First-principles data

The (110) facet of CoPt2Ni (Pmmm) (4.4 Å film) was studied in EAM (force field) (remark: doubtful), where its surface energy equals 2.4 J/m².

Within PBE, TiB (Pnma) is found to have a lattice constant a of 6.115 Å, a lattice constant b of 3.053 Å, a lattice constant c of 4.567 Å, a density of 4.572 g/cm³, a mean distance to the nearest neighbour of 2.083 Å and a shortest distance between two atoms of 1.811 Å. Measurements on it find a = 6.12, b = 3.06, c = 4.56 Å (diffraction, on the paper's own axes) and a density of 4.57 g/cm³.

The (010) facet of ordered Hf0.5Ti0.5Ge (Amm2) (7.6 Å film) was studied in LDA, where its work function equals 3.9 eV.

Within r2SCAN, NbW (Pm-3m) is found to have a volume of 17 Å³ per atom.

The (001) facet of TiN (18.8 Å film) was studied in LDA, where its surface energy equals 1.7 J/m².

Within r2SCAN, Na2CdPb (F-43m) is found to have a density of states within about 0.2 eV of the Fermi level of 0.141 states/eV per atom.

CuPt-ordered In0.5Ga0.5Sb was studied in LDA, where its density of states within about 0.4 eV of the Fermi level equals 0.050 states/eV per atom.

Within PW91, a substitutional lanthanum impurity at the strontium site (LaSr) in ordered Ba0.75Sr0.25S (Pm-3m) (1 in 4) is found to have a theoretical widest gap near the Fermi level of 2.076 eV and a theoretical gap between filled and empty levels of 0.000 eV.

Within PBE, a neutral Rh vacancy in RhPtO4 (Cmmm) (24-atom cell) is found to have a density of states within about 0.4 eV of the Fermi level of 0.661 states/eV per atom.

A neutral Ti-on-Sn antisite in TiSnSe4 (P-3m1) (24-atom cell) was studied in LDA, where its density of states within about 0.4 eV of the Fermi level equals 0.374 states/eV per atom.

Within vdW-DF-cx, the (001) facet of ZrTa2C3 (Immm) (9.6 Å film) is found to have a work function of 4.2 eV.

Within PBEsol, the (100) facet of CoNiAl2 (Pmma) (8.1 Å film) is found to have a work function of 4.9 eV.

Within PBE, Mg8ZnCdO10 (R-3m) is found to have a density of 4.401 g/cm³, a mean distance to the nearest neighbour of 2.141 Å, a lattice constant a of 3.044 Å, a lattice constant c of 75.06 Å, a mean distance from Zn to its 6 nearest neighbours of 2.172 Å and a mean distance from Cd to its 6 nearest neighbours of 2.349 Å.

A two-dimensional crystal of α-TiCl3 (1 layer) was studied in r²SCAN+rVV10, where its largest spin moment on one atom equals 0.894 μB.

Within MS2, a neutral H interstitial in CaGa2P2 (P63/mmc) (30-atom cell, from the pure elements) (remark: doubtful: it includes the strain energy of another functional's geometry) is found to have a defect formation energy of 1.6 eV.

Within LDA, CuO (P42/mmc) is found to have a density of states within about 0.2 eV of the Fermi level of 0.555 states/eV per atom and a mean Fermi velocity of 3.005 10⁵ m/s.

Within rev-vdW-DF2, rock-salt NaF (Fm-3m) is found to have a longitudinal speed of sound in a polycrystal of 5.542 km/s, a transverse speed of sound in a polycrystal of 3.408 km/s and an elastic Debye temperature of 481.8 K. Experiment gives it a longitudinal speed of sound of 5.66 km/s (rock salt, polycrystal), a transverse speed of sound of 3.34 km/s (rock salt, polycrystal) and a Debye temperature of 472 K (from elastic constants).

Within PBEsol, the (001) facet of NaScSi2O6 pyroxene (10.3 Å film) is found to have a surface energy of 1.3 J/m².

A (11-20)-oriented film of ordered Mg0.5Zn0.5Se (about 10 Å thick, with O for the outermost Se) was studied in PBEsol, where its mean distance to the nearest neighbour equals 2.163 Å, its height between the outermost atoms equals 6.630 Å and its distance from a replaced site to the nearest atom of the rest of the film equals 1.884 Å.

Within r2SCAN, Ta2NbGe6 (C222) is found to have a density of 10.23 g/cm³, a mean distance to the nearest neighbour of 2.661 Å, a lattice constant a of 4.973 Å, a lattice constant b of 8.613 Å, a lattice constant c of 6.753 Å and a mean distance from Ta to its 10 nearest neighbours of 2.794 Å.

Within LDA, the (0001) surface of hexagonal Na3Sb (P63/mmc) (4.7 Å film) (remark: doubtful: it includes the strain energy of another functional's geometry) is found to have a surface energy of 0.3 J/m².

Within LDA, a two-dimensional crystal of HfTiS2Se2 (Pm) (2 layers) is found to have a work function of 5.6 eV.

Within PBEsol, the (010) surface of baddeleyite-type TiO2 (P21/c) (4.9 Å film) is found to have a theoretical smallest direct gap of 2.886 eV. Experiment gives bulk TiO2 (anatase, I41/amd) a smallest direct gap of 3.98 eV (experiment quoted from earlier work).

Within PW91, the (11-20) facet of NiPd (R-3m) (8.1 Å film) is found to have a net moment of 0.6 μB per atom.

Within PBE, the neutral nitrogen vacancy (VN) (site 4 of 6) in Y2Ga2AlInN6 (P1) (36-atom cell) is found to have a theoretical widest gap near the Fermi level of 1.540 eV and a theoretical gap between filled and empty levels of 0.091 eV.

Oxygen at a substitutional site (OC) in C (Fmmm) (1 in 48) was studied in rVV10 (remark: doubtful), where its net spin moment of the cell equals 0.219 μB and its largest spin moment on one atom equals 0.022 μB.

Within r2SCAN, a (11-20)-oriented film of ZrWC2 (about 9 Å thick (on the ordered crystal's own axes), with Nb for the outermost W) is found to have a density of states within about 0.2 eV of the Fermi level of 0.479 states/eV per atom.

Within PET-OMAD-S (machine-learned potential), a substitutional selenium impurity at the sulfur site (SeS) (site 3 of 6) in W2SnS6 (P3m1) (1 in 24) (remark: doubtful: it includes the strain energy of another functional's geometry) is found to have a substitution energy of 0.3 eV.

A substitutional tin impurity at the silicon site (SnSi) (site 2 of 2) in TaTi3Si4 (Pmmm) (25% Sn) was studied in r2SCAN, where its density of states within about 0.4 eV of the Fermi level equals 0.555 states/eV per atom.

Cd2Bi2S4IBr (Cm) was studied in MACE-MPA-0 (machine-learned potential), where its shear modulus (Hill average) equals 13.71 GPa, its Young's modulus (Hill average) equals 34.45 GPa, its highest zone-centre vibration of the computed cell equals 301.7 cm⁻¹, its energy of mixing from CdBiS2Br and CdBiS2I in the C2/m structure equals -0.244 meV/atom, its Poisson's ratio (Hill average) equals 0.256 and its longitudinal speed of sound in a polycrystal equals 2.664 km/s.

Within r2SCAN, a substitutional gallium impurity at the silicon site (GaSi) in HfSiC2 (R3m) (1 in 7) is found to have a substitution energy of 1.6 eV.

A (001)-oriented film of AlN (about 8 Å thick, with In for the outermost Al) was studied in revPBE, where its theoretical smallest direct gap equals 1.780 eV.